crystal & space group & theory & remark & result & experiment \\
\hline
GdB6 & Pm-3m, No. 221 & vdW-DF3-opt2 & - & elastic stiffness c33 471 GPa; elastic stiffness c44 52.5 GPa; elastic stiffness c66 52.5 GPa & C44 = 42 GPa (single crystal, 200 K, ultrasonic) \\
B1 CsF & - & rev-vdW-DF2 & - & bulk modulus B 26 GPa & bulk modulus = 25 GPa \\
rhombohedral CsGeCl3 & R3m & BLYP & it relaxed far from the starting structure & heat of formation -1.44 eV per atom & - \\
CoSb3 skutterudite & - & optB86b-vdW & - & modulus of elasticity in shear (isotropic) 59.9 GPa; Young's modulus (isotropic average) 147 GPa; isotropic Poisson's ratio 0.225; elastic stiffness c11 191 GPa; elastic stiffness c12 38.0 GPa; elastic stiffness c13 38.0 GPa & shear modulus = 60 GPa (skutterudite, 298 K, 99% dense), Young's modulus = 148 GPa (ultrasound and nanoindentation), Poisson's ratio = 0.2 (skutterudite, 298 K, 99% dense) \\
Tl3VS4 & I-43m, No. 217 & r²SCAN+rVV10 & - & computed E_gap 2.11 eV & band gap = 1.76 eV (cubic, photoconductivity) \\
BeAl2O4 & Pnma, No. 62 & r²SCAN+D4 & - & modulus of elasticity in shear (isotropic) 166 GPa; Young's modulus (isotropic average) 405 GPa; isotropic Poisson's ratio 0.218; elastic stiffness c11 452 GPa; elastic stiffness c12 127 GPa; elastic stiffness c13 111 GPa & shear modulus = 160 GPa (chrysoberyl, single crystal, 298 K, isotropic average), Young's modulus = 446 GPa, Poisson's ratio = 0.3 \\
Magnéli phase V5O9 & - & r²SCAN0 & - & unit cell dimension a 5.478 Å; b lattice parameter 6.908 Å; cell length c 8.387 Å; α 70.83 degrees; interaxial angle β 74.58 degrees; interaxial angle gamma 72.23 degrees & a = 5.47 Å (four-circle X-ray diffraction, on the paper's own axes) \\
Y-124 (Ba2YCu4O8) & - & SCAN & - & mean atomic volume 13.4 A^3/atom & volume = 13.42 Å³/atom (11 K, diffraction) \\
Cu3N & Pm-3m, No. 221 & revPBE & - & unit cell dimension a 3.859 Å & a = 3.819 Å (anti-ReO3 type, 300 K) \\
tetragonal perovskite PbTiO3 & - & r²SCAN+rVV10 & - & cohesive energy E_coh 5.91 eV per atom & - \\
CaF2 & Fm-3m, No. 225 & AM05 & - & mean atomic volume 13.5 A^3/atom & volume = 13.59 Å³/atom (diffraction) \\
CdCl2 & R-3m, No. 166 & PBE0 & without LO-TO splitting & highest phonon wavenumber at q = 0 (without LO–TO splitting) 216 cm-1 & - \\
CsBi3Se5 & Pnma & vdW-DF-cx & - & unit cell dimension a 22.517 Å; b lattice parameter 4.140 Å; cell length c 12.388 Å & a = 22.74, b = 4.171, c = 12.472 Å (293 K, diffraction, on the paper's own axes) \\
LaB4 & P4/mbm, No. 127 & BEEF-vdW, with its ensemble's spread & - & heat of formation -0.57 eV per atom & - \\
K2Si4O9 & P63/m, No. 176 & optB88-vdW & - & unit cell dimension a 6.633 Å; cell length c 9.597 Å & a = 6.612, c = 9.51 Å (high-pressure phase K2SiSi3O9) \\
Na2Zn3(SeO3)4 & C2/c, No. 15 & PBE0 & - & heat of formation -1.24 eV per atom & - \\